PBEsol gives eta-phase (Nb3Ni2Si) a cell volume per atom of 14.2 Å³ per atom. r2SCAN predicts that RbPtAg (Pc) has a cell volume per atom of 26.0 Å³ per atom. r2SCAN gives Ac2GeO5 (Pnma) a cell volume per atom of 13.7 Å³ per atom. r2SCAN predicts that Ruddlesden-Popper Sr3Fe2O7 has a cell volume per atom of 12.3 Å³ per atom. In experiments on Sr3Fe2O7 (P4/mmm), the volume is 12.60 Å³/atom (diffraction).